DFT (PBE) gives ordered Sn₀.₅Si₀.₅O₂ in Cmmm a formation energy from the elements of -1.85 eV/atom. DFT (r2SCAN) gives Zr2TiN in P63/mmc a formation energy from the elements of -0.93 eV/atom. PET-MAD-S 1.6 (machine-learned potential) gives ScYAlN₃ in P3m1 a formation energy from the elements of -1.74 eV/atom. DFT (LDA) gives AuCu3-type LaTl₃ a formation energy from the elements of -0.45 eV/atom. In the lab, it shows a formation enthalpy of -43.27 kcal/mol, or -0.4691 eV/atom (AuCu3 type, 298 K, DTA). AM05 predicts that TaSiC₂ in P4̄m2 (remark: doubtful: it includes the strain energy of another functional's geometry) has a formation energy from the elements of 0.23 eV/atom. DFT (PBEsol) predicts that AuAg₂Sn in P3m1 has a formation energy from the elements of 0.05 eV/atom. DFT (PBEsol) gives MoRu₂Al in Fm3̄m a formation energy from the elements of -0.29 eV/atom. DFT (LDA) gives Heusler LuNi₂Sn a formation energy from the elements of -0.56 eV/atom. DFT (r2SCAN) predicts that SrSnP in P4/nmm has a formation energy from the elements of -0.88 eV/atom. DFT (PBE) gives AlB2-type ScB₂ a formation energy from the elements of -0.83 eV/atom. In experiments on ScB2 (P6/mmm), the formation enthalpy is -307 kJ/mol (298 K, solute-solvent drop calorimetry). DFT (PBEsol) predicts that rock-salt ZnSe has a formation energy from the elements of -0.41 eV/atom. When ZnSe (F-43m) is measured, the formation enthalpy is -163 kJ/mol (298 K). r²SCAN+rVV10 predicts that NbRuAl₂ in I4̄m2 (remark: doubtful: it includes the strain energy of another functional's geometry) has a formation energy from the elements of -0.40 eV/atom. DFT (PBEsol) gives ordered In₀.₅Al₀.₅N in R3m a formation energy from the elements of -0.65 eV/atom. MACE-MPA-0 (machine-learned potential) predicts that AlNbCN in P3m1 has a formation energy from the elements of -0.48 eV/atom. optB86b-vdW gives MoVN2 in P-6m2 a formation energy from the elements of -0.86 eV/atom. AM05 predicts that HfMoC₂ in P4̄m2 has a formation energy from the elements of 0.10 eV/atom.